Crystal & Space group & System & Functional & Remark & Result & experiment \\
\hline
ZrIrSi3 & I4mm & - & r2SCAN+rVV10 & - & theoretical E$_g$ 0.0 eV & - \\
SrSn2Si2 & P-3m1 & - & PET-OMAD-S (machine-learned potential) & - & modulus of rigidity (Hill average) 26.58 GPa; isotropic Young's modulus in the Voigt–Reuss–Hill (VRH) scheme 66.67 GPa; single-crystal elastic constant C11 81.95 GPa; single-crystal elastic constant C12 44.30 GPa; single-crystal elastic constant C13 24.24 GPa; single-crystal elastic constant C33 65.67 GPa & - \\
Al$_3$Cu & #221 & - & PBE & - & D(E) averaged from about 0.4 eV below to about 0.4 eV above E$_F$ 0.350 states/eV per atom & - \\
Mo$_2$CAl & #187 & - & r2SCAN & - & ρ$_{0λ}$ averaged over transport directions 11.45 10⁻¹⁶ Ω m²; (ρλ)_ab 8.746 10⁻¹⁶ Ω m²; c-axis resistivity scaling figure of merit (ρ$_{0λ}$) 30.06 10⁻¹⁶ Ω m²; Poisson's ratio (Voigt–Reuss–Hill average) 0.266; longitudinal wave velocity of the polycrystalline aggregate 7.274 km s⁻¹; polycrystalline shear wave velocity 4.109 km s⁻¹ & - \\
ScInAlN$_3$ & #156 & uniaxial strain ε = +1% along [0001] & WC & - & theoretical E$_g$ 1.6 eV & - \\
ZrSiC$_2$ & #160 & at 20 GPa & PET-MAD-S 1.6+D3(BJ) (machine-learned potential) & - & volume per atom 12 Å³/atom & - \\
NaCl-type BaS & - & at 2 GPa & PBEsol & - & modulus of rigidity (Hill average) 28.10 GPa; isotropic Young's modulus in the Voigt–Reuss–Hill (VRH) scheme 72.11 GPa; single-crystal elastic constant C11 127.8 GPa; single-crystal elastic constant C12 19.15 GPa; single-crystal elastic constant C44 17.48 GPa & - \\
HfPtSi & #62 & - & HSE06 & - & theoretical E$_g$ 0.0 eV & - \\
B$_2$PSb & #160 & uniaxial strain ε = -3% along [0001] & PBEsol & - & electron effective mass 0.34 m0 & - \\
TiCoCu$_2$ & #99 & - & LDA (VWN) & doubtful & D(E) averaged from about 0.2 eV below to about 0.2 eV above E$_F$ 0.559 states/eV per atom & - \\
PbF2 & Fm-3m & - & optB88-vdW & doubtful & hole effective mass (harmonic mean over directions) 5.219 m0 & - \\
CaSeO4 & I41/a & - & GLLB-SC & - & theoretical minimum direct band gap 6.257 eV & - \\
B32 LiAl & - & uniaxial strain ε = +3% along [111] & PBEsol & - & D(E) averaged from about 0.2 eV below to about 0.2 eV above E$_F$ 0.181 states/eV per atom; average band velocity magnitude at E$_F$ 5.782 10⁵ m/s; polarization-averaged intraband plasma energy 3.185 eV; Drude plasma energy ħω_p along the c axis 3.647 eV; ρ$_{0λ}$ averaged over transport directions 33.02 10⁻¹⁶ Ω m²; (ρλ)_ab 40.98 10⁻¹⁶ Ω m² & - \\
ε-ZrH$_2$ & - & at 4 GPa & r2SCAN & - & theoretical E$_g$ 0.0 eV & - \\
LiF & Fm-3m & at 4.5 GPa & PET-MAD-S 1.6 (machine-learned potential) & - & volume per atom 8 Å³/atom & LiF (Fm-3m) at ambient pressure: volume = 8.17 Å³/atom (diffraction) \\
rock-salt RbF & #225 & at 2 GPa & GW (G₀W₀@PBE) & - & theoretical E$_g$ 9.2 eV & RbF (Fm-3m) at ambient pressure: band gap = 10.4 eV \\